Simulation summary

Task: estimate the DFT (PBEsol) result for rhombohedral CdIn$_{2}$O$_{6}$Zn$_{2}$ (R3m, #160) (at p = 2.5 GPa) (remark: without LO-TO splitting).
Answer: highest zone-center phonon frequency 680 cm-1

Q: What does r2SCAN meta-GGA give for KTe (Pbam) (-2.4% biaxial strain in the (001) plane, other dimensions held) (remark: without LO-TO splitting)?
A: The highest zone-center phonon frequency is 159 cm-1.

Task: estimate the PET-MAD-S 1.6 (machine-learned potential) result for hexagonal CaPt$_{2}$Zn$_{3}$ (P6/mmm, #191) (remark: without LO-TO splitting).
Answer: highest zone-center phonon frequency 255 cm-1

Q: What does DFT (PBEsol) give for orthorhombic BrCsF$_{2}$ (Pnnm, #58) (at p = 2 GPa) (remark: without LO-TO splitting)?
A: The highest zone-center phonon frequency is 453 cm-1.

Task: estimate the r2SCAN meta-GGA result for trigonal Pt$_{2}$Ru (P-3m1, #164) (remark: without LO-TO splitting).
Answer: highest zone-center phonon frequency 205 cm-1

Task: estimate the HSE06 hybrid DFT result for hexagonal Mo$_{3}$Ta$_{4}$ (P6/mmm, #191) (remark: without LO-TO splitting).
Answer: highest zone-center phonon frequency 316 cm-1

Task: estimate the r2SCAN+D3(BJ)-ATM result for cubic ILi$_{6}$O$_{5}$Sb (F-43m, #216) (keeping the Li$_{6}$PO$_{5}$I lattice) (remark: without LO-TO splitting).
Answer: highest zone-center phonon frequency 797 cm-1

As measured, unstrained TeZn (zinc blende, F-43m) has a highest zone-centre phonon of 177 cm⁻¹ (single crystal, 300 K, off-resonance Raman).
Task: estimate the DFT (PBEsol) result for wurtzite TeZn ((11-20) biaxial strain, ε = +2%) (remark: without LO-TO splitting).
Answer: highest zone-center phonon frequency 177 cm-1

Q: What does MACE-MPA-0 (machine-learned potential) give for triclinic NbO$_{4}$Sb$_{4}$Ta$_{3}$ (P1, #1) (remark: without LO-TO splitting)?
A: The highest zone-center phonon frequency is 538 cm-1.

Q: What does HSE06 hybrid DFT give for trigonal Hf$_{2}$N$_{3}$Y (P-3m1, #164) ([0001] axis strained by +2%, remaining dimensions unchanged) (remark: without LO-TO splitting)?
A: The highest zone-center phonon frequency is 511 cm-1.

Experiment gives N2 (Pa-3) at ambient pressure a highest zone-centre phonon of 2328 cm⁻¹ (Raman).
Q: What does HSE06+D3 give for gamma-N (at p = 2 GPa) (remark: without LO-TO splitting)?
A: The highest zone-center phonon frequency is 2563 cm-1.

Task: estimate the PET-OMat-S (machine-learned potential) result for tetragonal NiRhZn$_{2}$ (P4/mmm, #123) (remark: without LO-TO splitting).
Answer: highest zone-center phonon frequency 262 cm-1

Q: What does MACE-MPA-0 (machine-learned potential) give for trigonal BaO$_{6}$OsRu (P312, #149) (remark: without LO-TO splitting)?
A: The highest zone-center phonon frequency is 594 cm-1.

As measured, AgI (P63mc) has a highest zone-centre phonon of 112 cm⁻¹ (nanostructure, Raman scattering).
Task: estimate the rVV10 result for orthorhombic AgI (Cmme, #67) (remark: without LO-TO splitting).
Answer: highest zone-center phonon frequency 198 cm-1

Q: What does r2SCAN meta-GGA give for trigonal Cd$_{7}$MgSSe$_{7}$ (P3m1, #156) ((0001) biaxial strain, ε = -1%) (remark: without LO-TO splitting)?
A: The highest zone-center phonon frequency is 310 cm-1.

Task: estimate the PET-OMAD-S (machine-learned potential) result for NbTaSi2C4 (P3m1) (-0.8% uniaxial strain along [11-20]) (remark: without LO-TO splitting).
Answer: highest zone-center phonon frequency 724 cm-1

Task: estimate the DFT (PBEsol) result for hexagonal BaRh (P6$_{3}$/mmc, #194) (remark: without LO-TO splitting).
Answer: highest zone-center phonon frequency 289 cm-1

Task: estimate the DFT (PBEsol) result for trigonal Al$_{5}$As$_{6}$In (P-31m, #162) (-1% uniaxial strain parallel to [1-100]) (remark: without LO-TO splitting).
Answer: highest zone-center phonon frequency 335 cm-1

Q: What does HSE12 give for tetragonal CuInPd$_{2}$ (I4/mmm, #139) (remark: without LO-TO splitting)?
A: The highest zone-center phonon frequency is 197 cm-1.

Q: What does DFT (PBEsol) give for tetragonal In$_{2}$NiPd (P4/mmm, #123) (remark: without LO-TO splitting)?
A: The highest zone-center phonon frequency is 170 cm-1.

In the lab, unstrained CuGaSe2 (I-42d) shows a highest zone-centre phonon of 257 cm⁻¹ (polarised infrared reflectivity).
Q: What does r2SCAN meta-GGA give for chalcopyrite CuGaSe$_{2}$ (-0.8% uniaxial strain parallel to [100]) (remark: without LO-TO splitting)?
A: The highest zone-center phonon frequency is 246 cm-1.

When AlCuS2 (I-42d) is measured, the highest zone-centre phonon is 446 cm⁻¹ (single crystal, 300 K, Raman scattering).
Q: What does r2SCAN meta-GGA give for CuAu-ordered AlCuS$_{2}$ (remark: without LO-TO splitting)?
A: The highest zone-center phonon frequency is 458 cm-1.

Task: estimate the PET-OMat-S (machine-learned potential) result for hexagonal InPdSn (P6$_{3}$mc, #186) (remark: without LO-TO splitting).
Answer: highest zone-center phonon frequency 151 cm-1

Task: estimate the PET-MAD-S 1.6 (machine-learned potential) result for orthorhombic BPd$_{2}$ (Pnnm, #58) ((100) biaxial strain, ε = -3.6%) (remark: without LO-TO splitting).
Answer: highest zone-center phonon frequency 616 cm-1

Q: What does HSE06 hybrid DFT give for hexagonal FeMn$_{5}$ (P-62m, #189) (applied [11-20]–[1-100] shear of +3.38%) (remark: without LO-TO splitting)?
A: The highest zone-center phonon frequency is 287 cm-1.

Experimentally, BiVO4 (monoclinic scheelite (clinobisvanite), C2/c) has a highest zone-centre phonon of 826 cm⁻¹ (powder, Raman spectroscopy).
Q: What does DFT-LDA give for tetragonal scheelite BiVO4 (I41/a) (remark: without LO-TO splitting)?
A: The highest zone-center phonon frequency is 826 cm-1.

Q: What does r2SCAN meta-GGA give for Rb3InP2 (Ibam) (remark: without LO-TO splitting)?
A: The highest zone-center phonon frequency is 266 cm-1.

Q: What does DFT (PBEsol) give for tetragonal GaMg$_{2}$ (P4/nmm, #129) (remark: without LO-TO splitting)?
A: The highest zone-center phonon frequency is 309 cm-1.

In the lab, unstrained AgO4S (beta, monoclinic CuSO4-related, P21/c) shows a highest zone-centre phonon of 1184 cm⁻¹ (powder, Raman spectroscopy).
Task: estimate the PET-OMAD-S (machine-learned potential) result for triclinic AgO$_{4}$S (P-1, #2) ((010) biaxial strain, ε = +1.5%) (remark: without LO-TO splitting).
Answer: highest zone-center phonon frequency 1071 cm-1

Task: estimate the DFT (PBEsol) result for tetragonal CuPt$_{2}$Sc (I4/mmm, #139) (remark: without LO-TO splitting).
Answer: highest zone-center phonon frequency 250 cm-1

Q: What does r2SCAN meta-GGA give for SrLi₂SiTe₄ (I222) (remark: without LO-TO splitting)?
A: The highest zone-center phonon frequency is 356 cm-1.

Q: What does PET-OMat-S (machine-learned potential) give for hexagonal BaGe$_{2}$Pt$_{3}$ (P6/mmm, #191) (remark: doubtful: it relaxed to a cell whose proportions differ from the given one's by over 8%; without LO-TO splitting)?
A: The highest zone-center phonon frequency is 179 cm-1.